Calculated properties

In the lab, VNi2Ga (Fm-3m) shows a volume of 12.23 Å³/atom (diffraction). Calculations on VNi2Ga (P21/m) with DFT-r2SCAN yield a volume of 11.9 Å³/atom.

When In2O3 (R-3c) is measured, the volume is 12.61 Å³/atom (diffraction). Calculations on In2O3 (C2/m) with DFT-PBEsol yield a volume of 12.3 Å³/atom.

With PET-OMat-S (machine-learned potential), we obtain for HgZn3SSe3 (Cm) (+2.4% biaxial strain in the (001) plane) a volume of 24.9 Å³/atom.

With rVV10, we obtain for NbWMoS6 (P3m1) (+3% axial strain in the [11-20] direction) a volume of 19.2 Å³/atom.

With WC, we obtain for NbPt (Pm-3m) a volume of 16.6 Å³/atom.

With HSEsol, we obtain for ZrTaTi2V2Ru2 (P-4m2) a volume of 15.6 Å³/atom.

In experiments on Na2SO3 (P-3), the volume is 13.10 Å³/atom (diffraction). Calculations on Na2SO3 (P21/c) with DFT-PBEsol yield a volume of 13.2 Å³/atom.

With PET-OMat-S+D3(BJ) (machine-learned potential), we obtain for MgSn2As2 (Cmc21) a volume of 23.9 Å³/atom.

Calculations on AgZnAlSe3 (Cc) with DFT-r2SCAN yield a volume of 24.0 Å³/atom.

Calculations on Pt2NiAl3 (P-4m2) with WC yield a volume of 16.6 Å³/atom.

With EAM (force field), we obtain for Ti3Ag2Al (P4/mmm) a volume of 17.6 Å³/atom.

With r²SCAN+SOC, we obtain for In5AlP4Bi2 (P3m1) a volume of 28.6 Å³/atom.